| crystal | symmetry | case | theory | remark | result | lab value |
|---|---|---|---|---|---|---|
| InScN2 | Cm, monoclinic | -0.75% uniaxial strain along [010] | GGA-PBE | - | volume per atom 12.2 Å³ per atom | - |
| WTiO5 | I4mm, tetragonal | on the lattice of ZrWO5 | GGA-PBEsol | - | calculated energy gap 0.54 eV | - |
| ZrHfSiO6 | P3m1, trigonal | - | SevenNet-0 (machine-learned potential) | - | volume per atom 10.1 Å³ per atom | - |
| SnTiSe4 | - | sheet | r²SCAN | - | WF 5.84 eV | - |
| AlGaAsSb | P3m1, trigonal | - | PBE+D3 | - | bulk modulus K 57 GPa | - |
| SnZrHf2S8 | I-42m, tetragonal | - | r²SCAN | - | conduction-band effective mass 0.60 mₑ | - |
| PbTiO2Te | I4mm | - | GGA-PBE | doubtful: it includes the strain energy of another functional's geometry | E_f -1.52 eV per atom | - |
| MnCo | Pm-3m | - | LDA | - | volume per atom 10.7 Å³ per atom | - |
| TiW | Cmmm | - | r²SCAN | - | density of states N(E) averaged over approximately EF ± 0.2 eV 1.280 states/eV per atom; Fermi-surface average of vF 4.247 10⁵ m/s | - |
| Ti2GaP3 | P-6m2 | - | PET-OMat-S (machine-learned potential) | - | volume per atom 16.4 Å³ per atom | - |
| ScInGaAlO6 | R3 | -3% biaxial strain in the (0001) plane | GGA-PBEsol | - | εzz (z normal to the (0001) plane) 2.674 % | - |
| cubic GaAs | - | -2% biaxial strain in the (001) plane | GFN1-xTB (tight binding) | - | E_strained − E_unstrained 5.242 meV atom⁻¹; average in-plane stress (σxx + σyy)/2 (tensile > 0) -1.802 GPa | - |
| ZrHfO4 | P-4m2, tetragonal | +2.4% biaxial strain in the (001) plane | MACE-MPA-0 (machine-learned potential) | - | volume per atom 12.0 Å³ per atom | - |
| h-BN | - | -0.75% biaxial strain in the (0001) plane | rev-vdW-DF2 | without LO-TO splitting | highest optical phonon frequency at Γ 1388 1/cm | unstrained BN (hexagonal, AA' stacking, P63/mmc): highest zone-centre phonon = 1366 cm⁻¹ (Raman spectroscopy) |
| GaNi2Nb | P4/mmm, tetragonal | - | WC | - | density of states N(E) averaged over approximately EF ± 0.2 eV 0.679 states/eV per atom; Fermi-surface average of vF 4.508 10⁵ m/s | - |
| Ge8Si7C | Cm, monoclinic | -0.8% uniaxial strain along [001] | LDA | - | maximum distance from Ge to its first-shell neighbors 2.448 Å; average strain perpendicular to the loading direction 0.206 % | - |
| Al2Ga3InSb6 | P3m1, trigonal | - | r²SCAN | doubtful: it includes the strain energy of another functional's geometry | E_f -0.24 eV per atom | - |
| RbC8 | P6/mmm, hexagonal | - | PET-MAD-S 1.6 (machine-learned potential) | - | VRH shear modulus G 48.43 GPa; E_Hill 122.1 GPa; single-crystal elastic constant C11 451.9 GPa; single-crystal elastic constant C12 95.15 GPa; single-crystal elastic constant C13 -4.17 GPa; single-crystal elastic constant C33 54.13 GPa | - |
| VTaO5 | Pnma, orthorhombic | -3.6% biaxial strain in the (001) plane, other dimensions held | PET-OMat-S+D3(BJ) (machine-learned potential) | - | E_strained − E_unstrained 33.11 meV atom⁻¹; average in-plane stress (σxx + σyy)/2 (tensile > 0) -8.705 GPa | - |
| YScInAlO6 | R3 | +1.5% uniaxial strain along [1-100] | HSE06 | - | calculated smallest valence-to-conduction band gap at the same k-point 5.383 eV | - |
| SnCuO2 | P4mm, tetragonal | - | PBE+D3(BJ) | doubtful | volume per atom 15.6 Å³ per atom | - |
| NaInFe4O8 | F-43m | - | LDA | not the ground state; doubtful | magnetization M 1.10 μB/atom | - |
| CO2 | P6422, hexagonal | - | LAK | - | volume per atom 8.1 Å³ per atom | CO2 (Pa-3): volume = 14.82 Å³/atom (150 K, diffraction) |
| VPbNAs | P3m1, trigonal | - | LDA | - | magnetization M 0.24 μB/atom | - |
| Hf2BaSrO6 | P4/mmm, tetragonal | +1.6% biaxial strain in the (110) plane, other dimensions held | PBE0@PBE | - | calculated smallest valence-to-conduction band gap at the same k-point 6.239 eV | - |
| Al2TiLa3O9 | P4/mmm, tetragonal | +1% biaxial strain in the (001) plane | GGA-PBEsol | - | unit cell dimension a 3.868 Å; c lattice constant 11.40 Å; ρ_calc 6.452 g/cm^3; average nearest-neighbor distance 2.058 Å; minimum first-shell distance around Al 1.852 Å; maximum distance from Al to its first-shell neighbors 1.934 Å | - |
| PtNiSi | P3m1 | - | vdW-DF-C09 | - | volume per atom 13.3 Å³ per atom | - |
| Al2Ru | I4/mmm, tetragonal | - | GGA-PBEsol | - | lowest zone-center optical phonon frequency (negative if imaginary) 258.3 1/cm | - |
| MnCo2Ge | Fm-3m | - | r²SCAN | - | density of states N(E) averaged over approximately EF ± 0.2 eV 0.315 states/eV per atom; Fermi-surface average of vF 5.490 10⁵ m/s; spin polarisation near the Fermi level 79.68 %; highest spin moment of any atom 3.176 μB | ordered moment = 3.25 μB (for Mn, XMCD) |
| ZnMgO2 | P4mm, tetragonal | -1.5% uniaxial strain along [001] | PET-OMAD-S (machine-learned potential) | - | E_strained − E_unstrained 1.417 meV atom⁻¹; σ_uniaxial (tensile > 0) -3.209 GPa | - |
| Al3In5P4As4 | Cm, monoclinic | - | SevenNet-l3i5+D3(BJ) (machine-learned potential) | - | lowest zone-center optical phonon frequency (negative if imaginary) 47.65 1/cm | - |
| Rh6ScC2Se2 | Pm, monoclinic | +3% biaxial strain in the (010) plane | GGA-PBEsol | doubtful | E_strained − E_unstrained 10.96 meV atom⁻¹ | - |